Simulation summary

With r2SCAN meta-GGA, we obtain for MnP-type nickel monosilicide (+1% uniaxial strain parallel to [100]) a lattice constant a of 5.187 Å, a unit cell dimension b of 3.299 Å, a length of lattice vector c of 5.584 Å, a volumetric mass density of 6.032 g cm⁻³, a nearest-neighbor distance averaged over all atoms of 2.269 Å and a d_min(Ni–first shell) of 2.269 Å. Experiment gives NiSi (orthorhombic Pnma) a = 5.186, b = 3.331 Å (Pnma setting, powder XRD, on the paper's own axes). Experiment gives unstrained NiSi (B31 (MnP type), Pnma) a density of 5.86 g/cm³.
Calculations on rhombohedral Na2InRhCl6 (sodium indium rhodium chloride) (R3) (at the lattice parameters of Na2LiRhCl6) with HSE06 hybrid DFT yield a lowest optical phonon frequency at Γ (imaginary shown as negative) of 71.05 1/cm.